| compound | space group | functional | remark | result | experiment |
|---|---|---|---|---|---|
| rhombohedral Hf2LaO24Sr7V6 | R-3m, No. 166 | PBEsol | - | density 6.32 g/cm³; energy above competing phases 43 meV/atom; states at Fermi level 0.29 per eV per atom | - |
| rhombohedral Bi2S3 | R-3m, No. 166 | r2SCAN+rVV10 | - | volume 26.2 Å³/atom | Bi2S3 (Pnma): volume = 24.91 Å³/atom (diffraction) |
| monoclinic Ag3Bi3GaSc | Cm, No. 8 | r2SCAN+rVV10 | - | volume 24.1 Å³/atom | - |
| monoclinic CeCuSe2(11-1) | P2_1/c, No. 14 | r²SCAN | - | surface energy 0.42 J/m2 | - |
| monoclinic C2LaSc | Pm, No. 6 | r2SCAN+rVV10 | - | energy of formation -0.30 eV/atom | - |
| FeO | I-4m2 | r2SCAN+U | not an altermagnet | spin polarisation of a current along its best direction 0.00 %; largest altermagnetic splitting 0.00 eV; mean altermagnetic splitting 0.000 eV | - |
| tetragonal Be3Cr3Pt3Ru4V | P4mm, No. 99 | r²SCAN | - | largest atomic moment 3.20 μB; magnetisation 0.00 T; size of the spin polarisation at Fermi level 0.00 %; lead of parallel spins over the best other order -235 meV per magnetic atom | - |
| D019 Fe3Ge | P6_3/mmc, No. 194 | r2SCAN with spin-orbit coupling in second variation | - | orbital moment of the most magnetic atom in r2SCAN 0.052 μB | - |